Within optB86b-vdW, TaW3 (Immm, #71) is found to have a density of states within about 0.2 eV of the Fermi energy of 0.377 states/eV per atom and an average Fermi velocity of 7.779 10⁵ m/s.
A (100) slab of BiTe3Y4 (I4/mmm, #139) (film thickness 15.3 Å) was studied in SOGGA, where its density of states within about 0.2 eV of the Fermi energy equals 0.492 states/eV per atom.
The (11-20) surface of In2Ga2P3As (P3m1) (10.1 Å film) was studied in HISS, where its conduction band minimum below the vacuum level equals 3.59 eV.
The (100) surface of CsKS (P4/nmm) (12.6 Å film) was studied in HSE, where its ⟨dNN⟩ equals 3.170 Å, its film thickness measured between the outermost atomic centers equals 11.22 Å and its minimum atomic pair distance r_min equals 2.978 Å.
The (001) surface of CaGeO3 (C2/c) (10.7 Å film) was studied in revTPSS (remark: doubtful: it includes the strain energy of another functional's geometry), where its surface energy γ equals 0.71 J m-2.
Within SCAN+rVV10, the (100) surface of Al5P4Sb (I-4) (13.3 Å film) (remark: doubtful: it includes the strain energy of another functional's geometry) is found to have a surface energy γ of 1.57 J m-2.
Within HSE, a Cl substitutional on N (site 1 of 2) in wurtzite-derived beryllium silicon nitride (6.25% Cl-doped) is found to have a calculated largest energy gap near the Fermi level of 2.799 eV and a calculated HOMO-LUMO energy gap ΔEHL of 2.716 eV.
Within BEEF-vdW, a (10-10) slab of MgSn5 (P-62m, #189) (film thickness 9.8 Å) is found to have a workfunction of 4.14 eV.
A Nb substitutional on Hf (5-fold site) in Hf3S4Te2 (C2/m, #12) (substitution level 1/9) was studied in HSE06+D3(BJ), where its ΔE_sub equals 2.61 eV.
Measurements on undoped InGaZnO4 (R-3m) find a band gap of 3.27 eV (powder, optical gap). Within GGA-PBEsol, a Si substitutional on Ga in InGaZnO4 (IGZO) (Cmcm, #63) (substitution level 1/4) is found to have a calculated largest energy gap near the Fermi level of 0.809 eV and a calculated HOMO-LUMO energy gap ΔEHL of 0.000 eV.
Within GGA-PBEsol, a (010) slab of ordered Ta0.5Nb0.5W3 (Imm2, #44) (film thickness 11.2 Å) is found to have a surface energy γ of 3.39 J m-2.
A two-dimensional crystal of As2F12Mn (P-1, #2) (1L) was studied in r²SCAN (remark: doubtful: it includes the strain energy of another functional's geometry), where its formation enthalpy equals -2.41 eV/atom.
Within r²SCAN, a (11-20) slab of C4Nb2TiW (R3m, #160) (film thickness 4.6 Å) is found to have a ⟨dNN⟩ of 2.113 Å, a film thickness measured between the outermost atomic centers of 3.232 Å and a minimum atomic pair distance r_min of 2.042 Å.
A Hf substitutional on Zr (4-fold site) in Ge2Zr3 (P4/mbm, #127) (substitution level 1/18) was studied in r2SCAN+D3(BJ), where its ΔE_sub equals 0.17 eV.
A S substitutional on Se in AsCu3Se4 (I-42m, #121) (substitution level 1/16) was studied in HSE, where its ΔE_sub equals -0.08 eV.
Within r²SCAN, a (110) slab of Al3Pd7 (C2/m, #12) (film thickness 11.6 Å) is found to have a surface energy γ of 1.76 J m-2.
Within GGA-PBEsol, a (010) slab of ordered CdS0.75Te0.25 (Cm, #8) (film thickness 4.2 Å) is found to have a surface energy γ of 0.27 J m-2.
Within r2SCAN+D3(BJ), Al3Ga2O8 (C2/m, #12) is found to have a density of states within about 0.4 eV of the Fermi energy of 0.378 states/eV per atom.
The (100) surface of Cu2InAlTe4 (I-42m) (15.2 Å film) was studied in HSE, where its surface energy γ equals 0.52 J m-2.
Within HSE12s, the (100) surface of YZnRhGe2 (I-4m2) (6.0 Å film) is found to have a calculated VBM–CBM gap of 0.00 eV.
An O substitutional on N (site 3 of 6) in CN6Nb4Ta3 (I4mm, #107) (16.7% O-doped) was studied in PBEsol+DMFT, where its maximum PM-phase persistent d-shell moment equals 0.098 μB and its max. d-shell μ_inst equals 1.604 μB.
Within MS0, a Cl substitutional on S (next to 1 Cr and 2 In) in a sheet of CrInS3 (substitution level 1/12) (remark: doubtful) is found to have a conduction band minimum below the vacuum level of 4.49 eV.
S4SnZn2 (P-42m, #111) was studied in SOGGA11, where its me* equals 0.30 m0.
Ag2AsBi5Si4 (P1, #1) was studied in GGA-PBEsol, where its calculated VBM–CBM gap equals 0.00 eV.
Experimentally, PbS (Fm-3m) has a band gap of 0.4 eV (298 K). galena (lead sulfide) (Fm-3m, #225) was studied in optB88-vdW, where its calculated largest energy gap near the Fermi level equals 0.483 eV and its calculated HOMO-LUMO energy gap ΔEHL equals 0.483 eV.
ordered Ba0.5Ca1.5WO3F4 (P1, #1) was studied in GGA-PBEsol, where its formation enthalpy equals -3.17 eV/atom.
A (110) slab of AgAl2Mn (P4/mmm, #123) (film thickness 3.9 Å) was studied in MS-B86bl, where its workfunction equals 4.23 eV.
Cd5SSe4 (I-4m2) was studied in optB86b-vdW (remark: doubtful: it includes the strain energy of another functional's geometry), where its formation enthalpy equals -0.58 eV/atom.
A (100) slab of CrNi3Pt (C2/m, #12) (film thickness 6.3 Å) was studied in GGA-PBEsol, where its workfunction equals 4.58 eV.
Within OFR2, a S substitutional on N (site 2 of 3) in Hf3N7Zr4 (R3, #146) (substitution level 1/14) is found to have a density of states within about 0.4 eV of the Fermi energy of 0.343 states/eV per atom.
Within r2SCAN+SOC, the (010) surface of Y4ZnGa3 (Imm2) (10.7 Å film) (remark: doubtful: it includes the strain energy of another functional's geometry) is found to have a surface energy γ of 1.37 J m-2.
A Cd substitutional on Ag in AgCl (silver chloride) (P4_2/mnm, #136) (substitution level 1/16) was studied in GGA-PBEsol, where its cell parameter a equals 7.053 Å, its c equals 4.313 Å, its average of the 4 shortest interatomic distances from the doping site equals 2.546 Å and its per-atom volume change ΔV/V0 equals 0.662 %.